With r2SCAN+rVV10 shifted to the HSE06 gap, we obtain for RbTlGeS3 [C2/m, #12] a refractive index at long wavelengths of 2.28, an electronic permittivity of 5.21, a refractive index at 589 nm of 2.43, a birefringence at long wavelengths of 0.176, a birefringence at 589 nm of 0.210 and a Abbe number of 10.

With r2SCAN+rVV10 shifted to the HSE06 gap, we obtain for NdErSe3 [Cmcm, #63] a refractive index at long wavelengths of 2.74, an electronic permittivity of 7.51, a refractive index at 589 nm of 3.11, a birefringence at long wavelengths of 0.098, a birefringence at 589 nm of 0.255 and an onset of direct absorption at 1 per μm of 2.11 eV.

Calculations on Sc2O2(SeO3) [P21/c] with r2SCAN shifted to the HSE06 gap yield a refractive index at long wavelengths of 1.90, an electronic permittivity of 3.63, a refractive index at 589 nm of 1.94, a birefringence at long wavelengths of 0.076, a birefringence at 589 nm of 0.081 and a Abbe number of 38.

Calculations on LiYW2O8 [P2/c, #13] with r2SCAN shifted to the HSE06 gap yield a refractive index at long wavelengths of 2.07, an electronic permittivity of 4.29, a refractive index at 589 nm of 2.12, a birefringence at long wavelengths of 0.096, a birefringence at 589 nm of 0.104 and a Abbe number of 31.

With r2SCAN+rVV10 shifted to the HSE06 gap, we obtain for hexagonal ZnIn2S4 [P63mc, #186] a refractive index at long wavelengths of 2.57, an electronic permittivity of 6.60, a refractive index at 589 nm of 2.78, a birefringence at long wavelengths of 0.168, a birefringence at 589 nm of 0.372 and an onset of direct absorption at 1 per μm of 1.70 eV. Measurements on ZnIn2S4 (R3m) find a refractive index of 2.5 (single crystal, at 480 nm, interference fringes at 10 micrometre wavelength). Measurements on ZnIn2S4 (phase not stated) find an electronic permittivity of 6 (in the basal plane, 300 K, uniaxial (non-spinel) modification, infrared).

Calculations on Na2CuCl4 [C2/m] with r2SCAN shifted to the HSE06 gap yield a refractive index at long wavelengths of 1.67, an electronic permittivity of 2.78, a refractive index at 589 nm of 1.70, a birefringence at long wavelengths of 0.142, a birefringence at 589 nm of 0.173 and a Abbe number of 20.

With r2SCAN shifted to the HSE06 gap, we obtain for KTi2H2F11 [P-1, #2] a refractive index at long wavelengths of 1.49, an electronic permittivity of 2.21, a refractive index at 589 nm of 1.50, a birefringence at long wavelengths of 0.014, a birefringence at 589 nm of 0.015 and a Abbe number of 50.

Calculations on CsCrTiF6 [C2, #5] with r2SCAN+U shifted to the HSE06 gap yield a refractive index at long wavelengths of 1.53, an electronic permittivity of 2.35, a refractive index at 589 nm of 1.57, a birefringence at long wavelengths of 0.041, a birefringence at 589 nm of 0.064 and a Abbe number of 14.

With r2SCAN shifted to the HSE06 gap, we obtain for Mn2Fe(CN)6 [P-31m] a refractive index at long wavelengths of 1.94, an electronic permittivity of 3.75, a refractive index at 589 nm of 1.98, a birefringence at long wavelengths of 0.164, a birefringence at 589 nm of 0.181 and a Abbe number of 29.

With r2SCAN+rVV10 shifted to the HSE06 gap, we obtain for BaGe3Se4 [Pm, #6] a refractive index at long wavelengths of 3.29, an electronic permittivity of 10.8, a refractive index at 589 nm of 3.76, a birefringence at long wavelengths of 0.387, a birefringence at 589 nm of 0.927 and an onset of direct absorption at 1 per μm of 1.11 eV.

With r2SCAN shifted to the HSE06 gap, we obtain for Ca4Ta2O9 [P21/c] a refractive index at long wavelengths of 1.96, an electronic permittivity of 3.85, a refractive index at 589 nm of 2.00, a birefringence at long wavelengths of 0.032, a birefringence at 589 nm of 0.035 and a Abbe number of 38.

With r2SCAN shifted to the HSE06 gap, we obtain for Li3Sr2IrO6 [P-1] a refractive index at long wavelengths of 2.09, an electronic permittivity of 4.35, a birefringence at long wavelengths of 0.121, a birefringence at 589 nm of 1.687, an onset of direct absorption at 1 per μm of 1.92 eV and a calculated onset above band gap of 0.03 eV.

Calculations on HfS2I2 [C2/m] with r2SCAN+rVV10 shifted to the HSE06 gap yield a refractive index at long wavelengths of 2.36, an electronic permittivity of 5.57, a refractive index at 589 nm of 2.54, a birefringence at long wavelengths of 0.136, a birefringence at 589 nm of 0.204 and an onset of direct absorption at 1 per μm of 2.50 eV.

With r2SCAN shifted to the HSE06 gap, we obtain for KInCr2O8 [R-3] a refractive index at long wavelengths of 2.04, an electronic permittivity of 4.14, a refractive index at 589 nm of 2.12, a birefringence at long wavelengths of 0.046, a birefringence at 589 nm of 0.053 and a Abbe number of 17.

Calculations on GdNpCl6 [C2, #5] with r2SCAN+rVV10 shifted to the HSE06 gap yield a refractive index at long wavelengths of 1.72, an electronic permittivity of 2.96, a refractive index at 589 nm of 1.75, a birefringence at long wavelengths of 0.071, a birefringence at 589 nm of 0.084 and a Abbe number of 35.

Calculations on Rb2Nb6VCl18 [R-3, #148] with r2SCAN+U shifted to the HSE06 gap yield a refractive index at long wavelengths of 2.52, an electronic permittivity of 6.38, a refractive index at 589 nm of 1.95, a birefringence at long wavelengths of 0.008, a birefringence at 589 nm of 0.102 and an onset of direct absorption at 1 per μm of 1.56 eV.